Computed values

Q: What does RPBE give for Re2Al (I4/mmm)?
A: The heat of formation is -0.2 eV/atom.

Task: estimate the AM05 result for Ti2InC MAX phase.
Answer: average volume per atom 15 A^3/atom

Q: What does RPBE give for K2Mo3O10 (C2/c) (remark: it relaxed far from the starting structure)?
A: The heat of formation is -2.0 eV/atom.

Q: What does LAK give for Ti4O7 (P-1)?
A: The heat of formation is -3.3 eV/atom.
In experiments on it, the formation enthalpy is -3389.6 kJ/mol (298 K).

Task: estimate the DFT-LDA result for Ba2CuTeO6 (C2/m).
Answer: spin magnetic moment of Cu 0.49 μB

Task: estimate the PBE0 result for half-Heusler TiPtSn.
Answer: theoretical direct band gap 2.90 eV

Task: estimate the MS2 result for double perovskite Ba2NiWO6.
Answer: spin magnetic moment of Ni 1.66 μB
Experimentally, it has an ordered moment of 2.3 μB (perovskite, for Ni, neutron diffraction).

Task: estimate the PET-MAD, harmonic, on a structure that the potential relaxed and DFT didn't result for zinc-blende HgTe (remark: without LO-TO splitting).
Answer: highest-frequency Γ mode without LO–TO splitting 98 cm⁻¹
Measurements on HgTe (zinc blende, F-43m) find a highest zone-centre phonon of 116 cm⁻¹ (film, 1.5 K, resonant Raman scattering).

Task: estimate the HSEsol result for tetragonal ErPO4 (remark: the highest polar mode's).
Answer: zone-center TO phonon frequency 1096 cm⁻¹

Task: estimate the revTPSS result for YCl3 (C2/m).
Answer: unit-cell edge length a 6.975 angstrom, lattice parameter b 12.080 angstrom, lattice constant c 7.776 angstrom and β 107.34 degrees
As measured, YCl3 (C2/m) has a = 6.92, b = 11.94, c = 6.44 Å (diffraction, on the paper's own axes).

Task: estimate the DFT-LDA result for 1T-TiSe2.
Answer: bulk modulus K 49 GPa

Task: estimate the vdW-DF3-opt2 result for FeSi2 (Cmce).
Answer: net spin moment 0.0 μ_B/atom

Q: What does PBE+D3 give for orthorhombic Cs2SO4 (remark: the highest of several in any direction)?
A: The LO phonon frequency at Γ is 1108 cm⁻¹.

Task: estimate the vdW-DF-cx result for skutterudite RhAs3.
Answer: bulk modulus K 128 GPa
Measurements on RhAs3 (Im-3) find a bulk modulus of 130 GPa (skutterudite).

Q: What does LAK give for β-LiAl (Fd-3m)?
A: The average volume per atom is 16 A^3/atom.

Q: What does G₀W₀@r2SCAN give for layered LiCoO2 (R-3m) (on the r2SCAN+U structure)?
A: The theoretical energy band gap is 2.9 eV.

Task: estimate the PBE0 result for LiV3O8 (P2_1/m).
Answer: theoretical direct band gap 4.16 eV

Task: estimate the DFT (PBE) result for aluminate sodalite Ca4Al6WO16 (I-43m).
Answer: C33 106 GPa, C44 51.8 GPa and C66 51.8 GPa

Task: estimate the DFT (PBEsol) result for orthorhombic NiSi (Pnma).
Answer: effective isotropic shear modulus μ 87.4 GPa, Young's modulus (isotropic average) 226 GPa, isotropic Poisson's ratio 0.296, C11 293 GPa, C12 182 GPa and C13 102 GPa
Measurements on NiSi (Pnma) find a Young's modulus of 132 GPa (average for polycrystalline thin film).

Task: estimate the DFT (PBE) result for ScNi2 (Fd-3m).
Answer: average volume per atom 14 A^3/atom
As measured, it has a volume of 13.84 Å³/atom (diffraction).

Q: What does r2SCAN with spin-orbit coupling give for Hg3Se2Br2 (C2/m) (on the r2SCAN+rVV10 structure)?
A: The theoretical energy band gap is 1.7 eV.
When it is measured, the band gap is 2.22 eV (direct).

Q: What does r2SCAN+D4 give for LuAg2 (I4/mmm)?
A: The unit-cell edge length a is 3.620 angstrom and the lattice constant c is 9.086 angstrom.
Experiment gives it a = 3.628, c = 9.113 Å (MoSi2 type).

Q: What does vdW-DF3-opt2 give for LaV2Al20 (Fd-3m)?
A: The net spin moment is 0.0 μ_B/atom.

Task: estimate the PBE0 result for spinel CdCr2Se4 (Fd-3m).
Answer: average volume per atom 23 A^3/atom
In the lab, CdCr2Se4 (Fd-3m) shows a volume of 22.07 Å³/atom (diffraction).

Q: What does r2SCANh give for 2H-WSe2 (remark: without LO-TO splitting)?
A: The highest-frequency Γ mode without LO–TO splitting is 315 cm⁻¹.
Experiment gives WSe2 (P63/mmc) a highest zone-centre phonon of 310 cm⁻¹ (resonant Raman scattering).

Task: estimate the r2SCAN meta-GGA result for CoPdO2 delafossite.
Answer: C33 597 GPa, C44 60.7 GPa and C66 110 GPa

Q: What does BEEF-vdW give for KSi2P3 (C2/c)?
A: The unit-cell edge length a is 10.230 angstrom, the lattice parameter b is 10.229 angstrom, the lattice constant c is 21.344 angstrom and the β is 96.88 degrees.

Task: estimate the revPBE+D3 result for TlAsS2 (P21/c).
Answer: heat of formation -0.3 eV/atom

Task: estimate the PBE0 result for α-SrSiO3.
Answer: unit-cell edge length a 12.367 angstrom, lattice parameter b 7.165 angstrom, lattice constant c 10.893 angstrom and β 111.64 degrees
As measured, SrSiO3 (C2/c) has a = 12.305, b = 7.129, c = 10.861 Å (single crystal, single-crystal diffraction, on the paper's own axes).

Task: estimate the rVV10 result for L21 Pd2HfIn.
Answer: average volume per atom 18 A^3/atom

Q: What does PBE0 give for cubic Li2S?
A: The average volume per atom is 15 A^3/atom.
Measurements on Li2S (Fm-3m) find a volume of 15.62 Å³/atom (diffraction).

Q: What does r2SCAN meta-GGA give for C40 VSi2 (P6_422)?
A: The average volume per atom is 12 A^3/atom.
Experimentally, it has a volume of 12.82 Å³/atom (diffraction).